DFT results

tetragonal ReAuO4 (I41/a, tetragonal); DFT (PBEsol) (remark: doubtful: it relaxed to a cell whose proportions differ from the given one's by over 8%); volume 14 Å³/atom
CaBaTi2O6 (P4mm); DFT (PBEsol); volume 12 Å³/atom
WSSe (P-6m2), at 1.5 GPa; PET-OMAD-S+D3(BJ) (machine-learned potential); volume 17 Å³/atom
trigonal SnSi2CGe2 (P3m1, trigonal); WC; volume 20 Å³/atom
orthorhombic lithium selenoindate, biaxial ε∥ = -2%, (010) plane; CHGNet 0.3.0 (machine-learned potential); volume 27 Å³/atom
tetragonal PbSiGe2 (P-4m2, tetragonal); r2SCAN meta-GGA; volume 26 Å³/atom
hexagonal cadmium monosulfide (CdS) (P63mc, hexagonal); MACE-MPA-0+D3(BJ) (machine-learned potential); volume 25 Å³/atom; vs lab value: CdS (F-43m): volume = 24.81 Å³/atom (diffraction)
LiMg2 (P-62m); MEAM (force field); volume 22 Å³/atom
hexagonal tantalum(III) nitride (TaN) (P63/mmc, hexagonal); DFT (PBEsol); volume 10 Å³/atom; vs lab value: volume = 9.89 Å³/atom (diffraction)
tetragonal PbInO2 (P4/mmm, tetragonal); MACE-MPA-0 (machine-learned potential); volume 17 Å³/atom
monoclinic Cd4BeSe2Te3 (Cm, monoclinic), under uniaxial strain of -2% in the [001] direction; PET-OMAD-S+D3(BJ) (machine-learned potential); volume 28 Å³/atom
hexagonal Nb2SrBa3O9 (P63/mmc, hexagonal), under uniaxial strain of +1.5% in the [1-100] direction; PET-OMat-S (machine-learned potential); volume 17 Å³/atom; vs lab value: unstrained Nb2SrBa3O9 (P63/mmc): volume = 16.33 Å³/atom (diffraction)
hexagonal hafnium(IV) carbide (HfC) (P63/mmc, hexagonal); revPBE; volume 15 Å³/atom
rock-salt aluminium nitride, under 3 GPa; DFT (PBEsol); volume 8 Å³/atom; vs lab value: AlN (P63mc) at ambient pressure: volume = 10.43 Å³/atom (diffraction)
C54 TiSi2 (Fddd); PET-OMAD-S (machine-learned potential); volume 14 Å³/atom; vs lab value: volume = 14.14 Å³/atom (diffraction)
monoclinic PdPt3Si4 (Pm, monoclinic); PET-OMAD-S (machine-learned potential); volume 15 Å³/atom